Computed values

| Crystal | Space group | System | experimental value | Theory | Remark | Total magnetic moment per atom [μB/atom] |
|---|---|---|---|---|---|---|
| Fe2Co3Pt3 | No. 115 | +1.2% [001] uniaxial strain | - | PBE | - | 1.5 |
| Fe3TeO6 | No. 146 | - | - | PBEsol | - | 0.4 |
| BiNi7O12 | No. 8 | - | - | PBE+U | - | 0.3 |
| calcite-type iron borate | No. 167 | antiferromagnetic order between adjacent (0001) planes | - | r²SCAN | - | 0.0 |
| olivine lithium iron phosphate | - | -1% (001) biaxial strain | unstrained LiFePO4 (orthorhombic olivine, Pnma): saturation moment per atom 0.6286 μB (single crystal, in a saturating field, 5 K, pulsed-field magnetization) | r²SCAN | not the ground state | 0.6 |
| iron palladium (FePd) | No. 166 | - | Fe0.5Pd0.5 (alloy, Fm-3m): saturation moment per atom 1.604 μB | PBEsol | - | 1.6 |
| NiFe | No. 12 | -0.75% (100) biaxial strain | unstrained Fe0.5Ni0.5 (alloy, Fm-3m): saturation moment per atom 1.69 μB (experimental value quoted from Swartzendruber et al.) | PBEsol | - | 1.6 |
| hexagonal Mn5Si3 | - | - | - | vdW-DF-C09 | - | 0.0 |
| PtCo2NiB2 | No. 8 | at the lattice parameters of MnCo2NiB2 | - | PBEsol | - | 0.1 |
| Fe8Co5Ni3 | P2/m | -0.8% biaxial strain in the (001) plane | - | PBE | - | 2.0 |
| NiAs-type chromium antimonide | - | -1% [11-20] uniaxial strain | - | WC | - | 1.4 |
| Fe5Co2PdNi2 | No. 123 | - | - | PBE | - | 1.9 |
| MoMn | No. 65 | -0.5% [100] uniaxial strain | - | PW91 | - | 0.7 |
| Mn3GaN | Pm-3m | +1.6% biaxial strain in the (001) plane | - | PBEsol | - | 0.6 |
| spinel MnRh2O4 | - | -1.2% (001) biaxial strain | - | PBEsol | - | 0.0 |
| ordered ReSSe0.5Te0.5 | No. 156 | - | - | LAK | - | 0.2 |
| La2CdMoO6 | No. 148 | -2% (0001) biaxial strain | - | PBEsol | - | 0.2 |
| BaEu3O4 | No. 221 | - | - | PBEsol | - | 2.6 |
| FeCoB2 | No. 26 | -1.2% (001) biaxial strain | - | SCAN | - | 0.3 |
| CuAlCr4S8 | No. 216 | - | - | rSCAN | - | 0.9 |
| CoPd | R-3m | - | CoPd (alloy, Fm-3m): saturation moment per atom 1.165 μB (magnetic induction) | LAK | - | 1.1 |
| β-cobalt | - | - | saturation moment per atom 1.7 μB (fcc, bulk phase value) | optB86b-vdW | - | 1.6 |
| ordered MnS0.5Te0.5 | No. 6 | - | - | r²SCAN+rVV10 | - | 0.0 |
| LiFe2Ga3O8 | No. 53 | - | Li0.5FeGa1.5O4 (alloy): saturation moment per atom 0.114 μB (78 K, quenched from 1200 °C) | r²SCAN | - | 0.0 |